Formula	Symmetry	System	Method	Remark	Result	experiment
hexagonal Pd-Ni-In compound Pd₂Ni₃In₃	P-62m	-	MACE-MPA-0 (machine-learned potential)	-	lowest optical phonon at the zone centre (negative if imaginary) 49.93 cm⁻¹	-
tetragonal Nb₂Ti₂BiSb (niobium titanium bismuth antimonide)	I4mm	-	DFT (r2SCAN)	-	density of states within about 0.2 eV of the Fermi level 0.700 states/eV per atom	-
tetragonal Mn-Fe-Ni compound MnFe₂Ni	P4/mmm	(001) in-plane biaxial strain of +1.6%	DFT (PBEsol)	doubtful	lattice constant a 2.481 Å; lattice constant c 6.929 Å; density 8.770 g/cm³; mean distance to the nearest neighbour 2.458 Å; shortest distance from Fe to its first shell of neighbours 2.450 Å; longest distance from Fe to its first shell of neighbours 2.482 Å	-
SnGeS3	P-31m	-	PBEsol+SOC	-	calculated band gap 0.00 eV	SnGeS3 (P21/c): band gap 2.23 eV
trigonal Rb₂AlF₆ (rubidium aluminum fluoride)	P-3m1	external pressure of 15 GPa	DFT (LDA)	-	volume 11.4 Å³/atom	-
monoclinic Mo3 S1 Se5	Cm	(001) in-plane biaxial strain of -0.75%	GFN1-xTB (tight binding)	-	calculated band gap 1.36 eV	-
tetragonal Ba₂AlPbS₆ (barium aluminum lead sulfide)	P4/mmm	-	DFT (PBEsol)	-	density of states within about 0.2 eV of the Fermi level 0.652 states/eV per atom	-
monoclinic As4 S1 Sc6 Te1	C2/m	-1% [001] uniaxial strain	HSEsol	-	density of states within about 0.4 eV of the Fermi level 0.280 states/eV per atom	-
rhombohedral Pd-Ag-Sn compound PdAg₂Sn₄	R-3m	-	PET-OMat-S (machine-learned potential)	-	elastic constant C44 11.91 GPa; Poisson's ratio (Hill average) 0.435; longitudinal speed of sound in a polycrystal 2.895 km/s; transverse speed of sound in a polycrystal 0.983 km/s; elastic Debye temperature 115.2 K	-
tetragonal FeF₄ (iron fluoride)	I-42m	-	rVV10	doubtful: two programs disagree under rVV10	volume 13.3 Å³/atom	-
orthorhombic Cu2 Ge1 S3	Imm2	external pressure of 5 GPa	DFT (r2SCAN)	-	longest distance from S to its first shell of neighbours 2.317 Å; change in volume -5.212 %	-
hexagonal Ta₂GaSi (tantalum gallium silicide)	P6₃/mmc	-	DFT (r2SCAN)	-	calculated band gap 0.00 eV	-
monoclinic Zr₂S₃ (zirconium sulfide)	C2/m	-1.5% [100] uniaxial strain	SevenNet-0 (machine-learned potential)	-	energy relative to the unstrained cell 1.218 meV/atom; uniaxial stress, positive in tension -1.249 GPa	-
Nb	-	(110) in-plane biaxial strain of +0.8%	rev-vdW-DF2	-	reflectance at 589 nm 56.26 %; refractive index at 589 nm 3.280; extinction coefficient at 589 nm 3.417; refractive index at 193 nm 0.693; extinction coefficient at 193 nm 2.733	unstrained Nb (Im-3m): refractive index 2.83 (at 632.8 nm)
monoclinic Br4 K1 O1 Os1	C2/m	-1.6% [001] uniaxial strain	rev-vdW-DF2	-	volume 24.9 Å³/atom	-
trigonal InGa₃Al₄N₈ (indium gallium aluminum nitride)	P3m1	+1.5% [0001] uniaxial strain	EV93	-	mean electron effective mass 0.32 m_e	-